Task: estimate the SevenNet-0 (machine-learned potential) result for In5P3As2 (space group I-4m2, #119).
Answer: incompressibility 53 GPa

Task: estimate the DFT-PBEsol result for alpha-Si3N4 (space group P31c) (+1% biaxial strain in the (0001) plane).
Answer: mean atomic volume 11 Å3/atom
Measurements on unstrained Si3N4 (P31c) find a volume of 10.49 Å³/atom (diffraction).

Q: What does hybrid DFT (HSE06) give for zinc-blende SiGe?
A: The theoretical band gap is 1.2 eV.
Measurements on Si0.5Ge0.5 (alloy, amorphous) find an optical gap of 1.45 eV (film, hydrogenated a-Si,Ge:H, about 50 at.% Ge, glow discharge, Tauc plot).

Task: estimate the BLYP result for Zr10Sn7 (space group P-31m, #162) (remark: doubtful: it includes the strain energy of another functional's geometry).
Answer: ΔEf -0.4 eV per atom

Task: estimate the DFT-PBE result for NiPdSi2 (space group Pmn21) (on the lattice of PtPdSi2).
Answer: density of states within about 0.2 eV of the Fermi energy 0.337 states/eV per atom

Q: What does MACE-MPA-0 (machine-learned potential) give for NiAg (space group R-3m)?
A: The G_VRH is 48.37 GPa, the VRH-averaged elastic modulus E is 128.2 GPa, the single-crystal elastic constant C11 is 215.3 GPa, the single-crystal elastic constant C12 is 98.39 GPa, the single-crystal elastic constant C13 is 69.53 GPa and the single-crystal elastic constant C33 is 201.6 GPa.

Q: What does PBE0 give for Mg2ZnO3 (space group P-3m1) (-2.4% uniaxial strain along [0001])?
A: The theoretical band gap is 5.6 eV.

Task: estimate the PET-OMat-S (machine-learned potential) result for TiAs (space group Fm-3m).
Answer: ΔEf -0.8 eV per atom
When TiAs (P63/mmc) is measured, the formation enthalpy is -35.8 kcal/mol (298 K).